{"formula": "As1 Lu1 O8 P1 Y1", "sg": "I-4m2", "xc": "HSE06", "calculated minimum vertical band gap [eV]": 6.423}
{"formula": "Hf1 Se2", "sg": "I-42d", "xc": "DD-r2SCANH", "calculated minimum vertical band gap [eV]": 3.528, "measured": "Hf1 Se2 (1T, P-3m1): smallest direct gap = 2.02 eV (reflectivity)"}
{"formula": "calcium ferrite-type SrIn2O4", "case": "-1.2% uniaxial strain along [001]", "xc": "DD-r2SCANH", "calculated minimum vertical band gap [eV]": 4.573, "measured": "unstrained SrIn2O4 (tunnel structure, Pnma): band gap = 3.6 eV"}
{"formula": "O2 Pb1", "sg": "P42/mnm", "case": "on the lattice of SnO2", "xc": "HSE06", "calculated minimum vertical band gap [eV]": 1.664}
{"formula": "ordered Sc0.75Al0.25N", "sg": "Cmmm", "xc": "HSE06", "calculated minimum vertical band gap [eV]": 1.321}
{"formula": "CsIF6", "sg": "R-3", "case": "-2% biaxial strain in the (10-10) plane", "xc": "HSE06", "calculated minimum vertical band gap [eV]": 5.269}
{"formula": "tetradymite Bi2Te2S", "xc": "vdW-DF2", "calculated minimum vertical band gap [eV]": 0.386, "measured": "band gap = 0.22 eV (polycrystal, from the Seebeck coefficient against temperature)"}
{"formula": "Ag2 Cl6 Ge1 Sr1", "sg": "R3", "xc": "HSE06", "calculated minimum vertical band gap [eV]": 4.479}
{"formula": "TiZr2S3Se3", "sg": "P3m1", "xc": "evGW@r2SCAN", "calculated minimum vertical band gap [eV]": 1.597}
{"formula": "wurtzite BeO", "case": "+2% uniaxial strain along [11-20]", "xc": "HSE06", "calculated minimum vertical band gap [eV]": 9.351, "measured": "unstrained BeO (P63mc): band gap = 10.6 eV"}
{"formula": "B20 RuGe", "sg": "P213", "case": "-1% uniaxial strain along [001]", "xc": "LAK", "calculated minimum vertical band gap [eV]": 0.351, "measured": "unstrained RuGe (B20 cubic, P213): band gap = 0.15 eV (ceramic, electrical resistivity)"}
{"formula": "O8 W2 Zr1", "sg": "C2/m", "xc": "HSE06", "calculated minimum vertical band gap [eV]": 4.926, "measured": "O8 W2 Zr1 (P213): band gap = 4.0 eV (powder)"}
{"formula": "Ag1 Au2 K1 Se2", "sg": "C2/m", "xc": "HISS", "calculated minimum vertical band gap [eV]": 2.728}
{"formula": "P2 Sn1 Zn1", "sg": "P-4m2", "case": "+2% biaxial strain in the (001) plane", "xc": "LDA", "calculated minimum vertical band gap [eV]": 0.290, "measured": "unstrained P2 Sn1 Zn1 (I-42d): band gap = 1.66 eV"}
{"formula": "Ga1 Te1", "sg": "R-3m", "xc": "HSE06+D3(BJ)", "calculated minimum vertical band gap [eV]": 1.248, "measured": "Ga1 Te1 (P63/mmc): smallest direct gap = 1.45 eV (film, optical transmission)"}
{"formula": "Cl4 Si1", "sg": "I-42m", "case": "on the lattice of SiBr4", "xc": "HSE06+D3", "calculated minimum vertical band gap [eV]": 7.388}